Task: estimate the rVV10 result for rhombohedral HfZr2Se6 [R-3, No. 148].
Answer: volume 26.0 Å³/atom

Q: What does PET-OMAD-S (machine-learned potential) give for monoclinic K5AuI3Br [Cm, No. 8]?
A: The volume is 40.0 Å³/atom.

Task: estimate the r2SCAN-L result for cubic LiCu2Si [Fm-3m, No. 225].
Answer: volume 11.7 Å³/atom
In the lab, it shows a volume of 12.04 Å³/atom (diffraction).

Task: estimate the r2SCAN+D3(BJ) result for hexagonal GeSiC2 [P-6m2, No. 187] (at p = 4.5 GPa).
Answer: volume 13.4 Å³/atom

Task: estimate the DFT (PBEsol) result for TaAl [Immm].
Answer: volume 17.1 Å³/atom

Task: estimate the HSE06 hybrid DFT result for trigonal CsK2Cl3 [P-3m1, No. 164].
Answer: volume 35.5 Å³/atom

Task: estimate the r2SCAN meta-GGA result for tetragonal Ti3Pt3Ge2Pb [I-4m2, No. 119].
Answer: volume 18.6 Å³/atom

Q: What does PET-OMAD-S (machine-learned potential) give for Mg2SnS3O [Cm]?
A: The volume is 21.2 Å³/atom.